{"compound": "TiPdSi2", "space_group": "Pmc21", "system": "+0.5% biaxial strain in the (100) plane", "method": "RPBE", "calculated VBM–CBM gap [eV]": 0.00}
{"compound": "MoSeTe", "space_group": "Pm", "method": "r2SCAN+rVV10", "calculated VBM–CBM gap [eV]": 0.00}
{"compound": "calcite-type magnesium carbonate", "method": "HSE06@PBE", "calculated VBM–CBM gap [eV]": 7.09}
{"compound": "Al5YN6", "space_group": "#123", "method": "r2SCAN", "calculated VBM–CBM gap [eV]": 1.05}
{"compound": "zinc-blende SiGe", "space_group": "F-43m", "system": "-0.5% biaxial strain in the (001) plane", "method": "PBE0", "calculated VBM–CBM gap [eV]": 1.69, "experiment": "Si0.5Ge0.5 (alloy, amorphous): optical gap = 1.43 eV (film, hydrogenated a-Si,Ge:H, about 50 at.% Ge, magnetron sputtered, Tauc plot)"}
{"compound": "Mo2S3Se", "space_group": "#25", "system": "+2.4% biaxial strain in the (010) plane", "method": "HSE06@PBE", "calculated VBM–CBM gap [eV]": 0.89, "experiment": "Mo2S3Se (alloy, P63/mmc): optical gap = 1.79 eV (1 layer, photoluminescence)"}
{"compound": "low cristobalite (silica)", "system": "+3% biaxial strain in the (110) plane, other dimensions held", "method": "HSE06", "calculated VBM–CBM gap [eV]": 7.50, "experiment": "unstrained SiO2 (quartz, P3121): band gap = 9.0 eV (approximate)"}
{"compound": "TiCrP", "space_group": "#189", "method": "LDA", "calculated VBM–CBM gap [eV]": 0.00}